Computed values

PW91 predicts that HfO2 [Pca21] (at 8 GPa) has a calculated minimum direct band gap of 4.655 eV. In experiments on HfO2 (phase not stated) at ambient pressure, the smallest direct gap is 5.9 eV.
PET-OMat-S (machine-learned potential) gives γ-tritin tetranitride (+1.8% [110]/[001] shear strain) a strain energy per atom of 1.713 meV atom⁻¹ and a shear stress of 2.227 GPa.
PBEsol gives InAl5 [C2/m, No. 12] (remark: doubtful) a N(E) within ~0.2 eV of E_F of 0.385 states/eV per atom.
PBEsol gives Ge2Bi2Te5 [Cm, No. 8] (+2.25% uniaxial deformation along [100], cell otherwise fixed) a strain energy per atom of 2.884 meV atom⁻¹ and an axial stress under uniaxial loading (tensile positive) of 1.374 GPa.
PBEsol gives InGaAlN3 [Cc] a ΔE_f of -0.71 eV per atom.
r2SCAN gives Cd6SSe3Te2 [C2/m] a ΔE_f of -0.55 eV per atom.
PET-OMat-S (machine-learned potential) predicts that CuHf [Pm-3m, No. 221] has a ΔE_f of -0.10 eV per atom.
LDA gives SnNiPF [P4/mmm, No. 123] (under 12 GPa pressure) a N(E) within ~0.2 eV of E_F of 0.891 states/eV per atom, a Fermi velocity averaged over the Fermi surface of 2.529 10⁵ m/s, a spin polarization P close to the Fermi level of -72.92 % and a highest spin magnetic moment among all atomic sites of 0.596 μ_B.
PBEsol predicts that ordered Zr0.5Hf0.5N [P4/mmm, No. 123] (lattice parameters set to ZrTiN2 values) has a N(E) within ~0.2 eV of E_F of 0.273 states/eV per atom and a Fermi velocity averaged over the Fermi surface of 11.19 10⁵ m/s.
r2SCAN predicts that K5NaS3 [P-62m, No. 189] has a CBM effective mass of 0.35 m₀.
GFN1-xTB (tight binding) predicts that ordered Sn0.375Si0.625 [C2/c, No. 15] (ε_[100] = -3.6%, uniaxial) has an average volume per atom of 25.2 Å³/atom.
GFN1-xTB (tight binding) gives ordered Sn0.25Si0.75 [R3m, No. 160] (ε_[11-20] = +1.5%, uniaxial) an average volume per atom of 24.3 Å³/atom.
PBE predicts that LaLuO3 [P21/m] has a calculated VBM–CBM gap of 4.00 eV. In the lab, LaLuO3 (perovskite, Pnma) shows an optical gap of 5.6 eV.
TPSS predicts that ordered W0.25Mo0.75 [Pmma, No. 51] (ε_[001] = +1.2%, uniaxial) has a N(E) within ~0.2 eV of E_F of 0.566 states/eV per atom.
PBE predicts that potassium hexabromoselenate(IV) (K2SeBr6) [Fm-3m, No. 225] (ε_[111] = +2%, uniaxial) (remark: doubtful) has a CBM effective mass of 0.40 m₀.
PBE gives ψ-Au3In2 a N(E) within ~0.2 eV of E_F of 0.296 states/eV per atom.
PBEsol predicts that double perovskite La2CrFeO6 [R-3] has a ΔE_f of -2.70 eV per atom.
CHGNet 0.3.0 (machine-learned potential) gives LiCl [P63mc] a frequency of the lowest Γ-point optical mode (negative values denote imaginary frequencies) of 58.35 1/cm.
RPBE predicts that nickel monoboride (NiB) [P63/mmc, No. 194] (biaxially strained by +3% in the (0001) plane, cell otherwise fixed) has a N(E) within ~0.2 eV of E_F of 0.598 states/eV per atom, a Fermi velocity averaged over the Fermi surface of 3.518 10⁵ m/s, a strain energy per atom of 19.62 meV atom⁻¹ and a mean biaxial stress (tension positive) of 11.65 GPa.
PBE predicts that Ti2TaPd3Ge3 [Amm2, No. 38] (biaxially strained by +3% in the (100) plane) has an average volume per atom of 16.2 Å³/atom.
CHGNet 0.3.0 (machine-learned potential) predicts that CuCrO2 [R-3m] (remark: not the ground state) has an average volume per atom of 11.5 Å³/atom. Experiment gives it a volume of 10.91 Å³/atom (diffraction).
PBE gives NaGaP2S7 [C2] a directional harmonic mean hole mass ⟨1/m_h*⟩⁻¹ of 2.431 m₀.
PBEsol gives In2GaAlO6 [P-6m2] (-1% biaxial strain in the (11-20) plane) a lattice strain perpendicular to the (11-20) planes of 1.039 %.
r2SCAN gives CrVO4-type PVO4 [Cmcm, No. 63] a net magnetic moment μ of 0.33 μB per atom.